We ran LDA on RuNiAl2 (P4/mmm, No. 123) (under uniaxial strain of +3.6% in the [001] direction, other dimensions fixed) and found that its theoretical band gap is 0.00 eV. In the lab, MgGeN2 (Pna21) shows a band gap of 4.28 eV (film, optical transmittance). We ran GW (G0W0 from PBE) on MgGeN2 (magnesium germanium nitride) (P3m1, No. 156) ([1-100]–[0001] shear strain: +6.75%) and found that its theoretical band gap is 1.22 eV. We ran HSE06 on GeHf3O8 (Pmmm) and found that its theoretical band gap is 3.30 eV. We ran HSEsol on ScGaN2 (P3m1) and found that its theoretical band gap is 3.43 eV. We ran PBEsol+D3(BJ) on In2Ga2AlSb5 (Imm2) (+3% biaxial strain in the (001) plane, other dimensions held) and found that its theoretical band gap is 0.00 eV. When Mg4SSeTe2 (Pm) (at 0.5 GPa) is calculated with PBE, the theoretical band gap is 1.65 eV. When TaNbAsBi (Imm2, No. 44) (P = 7.5 GPa) is calculated with PBEsol, the theoretical band gap is 0.00 eV. When I2O5 (iodic anhydride) (P21/c, No. 14) is calculated with PBEsol, the theoretical band gap is 2.66 eV. We ran PW91 on Al2PAs (R3m) and found that its theoretical band gap is 1.43 eV. In the lab, Te (trigonal) at ambient pressure shows a band gap of 0.33 eV (thermal gap). When Te (tellurium) (Pm-3m, No. 221) (P = 4.5 GPa) is calculated with PBEsol, the theoretical band gap is 0.00 eV. We ran mBJ on TiGeO4 (P-4m2) (at 4 GPa) and found that its theoretical band gap is 3.75 eV. When CsKGe2Cl6 (P4/mmm) is calculated with HSE06@PBE, the theoretical band gap is 1.15 eV. When Al2AsSb (F-43m) (-0.5% biaxial strain in the (001) plane) is calculated with HSE06@PBE, the theoretical band gap is 1.14 eV. When SrCdAsF (P4/nmm, No. 129) is calculated with HSE06@PBE, the theoretical band gap is 1.73 eV. When NaBiSe2 (P4/mmm, No. 123) (fixed NaBiS2 cell) is calculated with PBE, the theoretical band gap is 0.00 eV. When Ni3Al4 (C2/m, No. 12) (-1.2% biaxial strain parallel to (100)) is calculated with PBEsol, the theoretical band gap is 0.00 eV.